With HSE06, we obtain for Zn4Pb2Se4TeS in Cm an electron band mass of 0.47 m₀.
Calculations on TaMo3Au2 in Amm2, orthorhombic with LDA yield a DOS within ~0.2 eV of EF of 0.750 states/eV per atom.
Calculations on AlGaN2 in P3m1, trigonal (3 + 3 superlattice) with PET-OMat-S+D3(BJ) (machine-learned potential) yield a direction-averaged lattice contribution to the thermal conductivity at 300 K of 130.2 W/(m K), a basal-plane (⊥ c) lattice thermal conductivity at T = 300 K of 158.0 W/(m K), a κL along the c axis at 300 K of 74.51 W/(m K) and an average lattice thermal conductivity of the isotopically pure crystal at 300 K of 141.4 W/(m K).
With HSE06, we obtain for Na5Al2 in R-3m, rhombohedral a volume per atom of 27.0 Å3/atom.
With optB88-vdW, we obtain for Sn5GeS2Se2Te2 in Cm, monoclinic (remark: doubtful: the gap is so narrow that the bands may be inverted) an electron band mass of 0.12 m₀.
With LDA, we obtain for TaV5W2 in I4/mmm, tetragonal a DOS within ~0.2 eV of EF of 1.308 states/eV per atom.
Calculations on Ca4Mg2SSe5 in C2/m, monoclinic with WC yield a computed energy gap of 2.22 eV.
Calculations on LiAlI4 in I-4, tetragonal with PBEsol yield a volume per atom of 39.4 Å3/atom.
With PET-OMat-S (machine-learned potential), we obtain for In2Al2SbAs3 in P-4m2, tetragonal (remark: without LO-TO splitting) a highest phonon wavenumber at q = 0 (without LO–TO splitting) of 340 1/cm.
Calculations on TaTiMo3 in I4mm with PBEsol yield a wavenumber of the lowest-lying optical phonon at the Brillouin zone centre (negative if imaginary) of 99.24 1/cm, a phonon contribution to the basal-plane electrical resistivity at 300 K of 8.007 uOhm cm, a c-axis ρe-ph at 300 K of 13.24 uOhm cm, a λe-ph of 0.397 and a conduction-electron mean free path at 300 K of 8.125 nm.
With PBEsol, we obtain for VTiSiC3 in P3m1, trigonal (remark: without LO-TO splitting) a highest phonon wavenumber at q = 0 (without LO–TO splitting) of 781 1/cm.
Calculations on WFe3Si2 in P4/mmm, tetragonal (-0.75% uniaxial strain along [100]) with HSE12 yield a DOS within ~0.2 eV of EF of 0.235 states/eV per atom, an E_strain of 0.815 meV atom⁻¹ and a uniaxial stress (tension positive) of -3.602 GPa.
With PBEsol, we obtain for InGa3P4 in Pm (at 6 GPa) (remark: without LO-TO splitting) a highest phonon wavenumber at q = 0 (without LO–TO splitting) of 413 1/cm.
Calculations on ScAlO3 perovskite with r²SCAN yield a volume per atom of 9.3 Å3/atom. Experiment gives it a volume of 9.30 Å³/atom (283 K, diffraction).
With r2SCAN+SOC, we obtain for Rb2HgF5 in P4/mmm, tetragonal a volume per atom of 20.8 Å3/atom.
Calculations on Zr4Fe2Pd2Bi3Sb in C2, monoclinic with r2SCAN+rVV10 yield an E_form of -0.51 eV atom⁻¹.
With optB88-vdW, we obtain for TiSnPtSe6 in P3m1, trigonal a volume per atom of 23.6 Å3/atom.
Calculations on CaBi2O6 in P-31m (-0.5% biaxial strain in the (0001) plane) with rVV10 yield a computed energy gap of 1.34 eV.
Calculations on RbNaZn2Sb2 in P-3m1, trigonal (on the lattice of RbNaZn2As2) with HSE06 yield a computed energy gap of 0.91 eV.
With PET-OMat-S (machine-learned potential), we obtain for GaAl2BAs4 in R3m, rhombohedral an E_form of -0.17 eV atom⁻¹.
Calculations on ZrCuAl2 in P4/mmm, tetragonal with PBEsol yield an orientation-averaged ρλ product of 14.20 10⁻¹⁶ Ω m², a basal-plane resistivity scaling figure of merit (ρ0λ) of 16.92 10⁻¹⁶ Ω m², an out-of-plane (c-axis) ρλ product of 10.73 10⁻¹⁶ Ω m², an isotropic Poisson ratio (VRH) of 0.235, a longitudinal acoustic velocity (polycrystalline average) of 6.404 km/s and a S-wave velocity of the polycrystalline material of 3.770 km/s.
With r2SCAN+D3(BJ), we obtain for chalcopyrite CuBSe2 in I-42d, tetragonal (+0.5% biaxial strain in the (001) plane) an E_strain of 0.369 meV atom⁻¹ and a direction-averaged in-plane stress σip (positive for tension) of 0.701 GPa.
Calculations on BiInF4 in C2/c with PET-MAD-S 1.6 (machine-learned potential) (remark: without LO-TO splitting) yield a highest phonon wavenumber at q = 0 (without LO–TO splitting) of 478 1/cm.
Calculations on In3Al2P5 in I-4m2 (+1% biaxial strain in the (001) plane) with PBEsol yield an E_strain of 1.442 meV atom⁻¹ and a direction-averaged in-plane stress σip (positive for tension) of 0.983 GPa.
Calculations on Sr2ScAuO6 in Fm-3m, cubic with HSE06 yield an isotropic Poisson ratio (VRH) of 0.260, a longitudinal acoustic velocity (polycrystalline average) of 6.527 km/s, a S-wave velocity of the polycrystalline material of 3.717 km/s and a Debye temperature ΘD from the average sound velocity of 525.5 K.
Calculations on Mg3Zn2O5 in I4/mmm, tetragonal with PBEsol yield a volume per atom of 9.5 Å3/atom.
With PBEsol, we obtain for ScInAl2N4 in P2/m, monoclinic (+1% biaxial strain in the (001) plane) a volume per atom of 10.2 Å3/atom.
With HSE06, we obtain for Sr2AgMg in Amm2, orthorhombic an E_form of -0.14 eV atom⁻¹.
Calculations on Ti5Pd in Cmmm, orthorhombic with r²SCAN yield a maximum first-shell bond length around palladium of 2.737 angstrom.
Calculations on Mn2GaC in C2/m, monoclinic with PBEsol (remark: doubtful: it relaxed to a cell whose proportions differ from the given one's by over 8%) yield a K0 of 183 GPa.
Calculations on Ge4Se3S in Cm, monoclinic with PBEsol yield an arithmetic mean of the Voigt and Reuss shear moduli of 6.97 GPa, an isotropic Young's modulus in the Voigt–Reuss–Hill (VRH) scheme of 18.63 GPa, an isotropic Poisson ratio (VRH) of 0.337, a longitudinal acoustic velocity (polycrystalline average) of 2.532 km/s and a S-wave velocity of the polycrystalline material of 1.255 km/s.
With r²SCAN, we obtain for Fe2BiSbO8 in Immm, orthorhombic (remark: not the ground state; doubtful: the cell and its end members may not have kept one structure) a mixing enthalpy with respect to Cmmm FeBiO4 and Cmmm FeSbO4 of 4.424 meV atom⁻¹.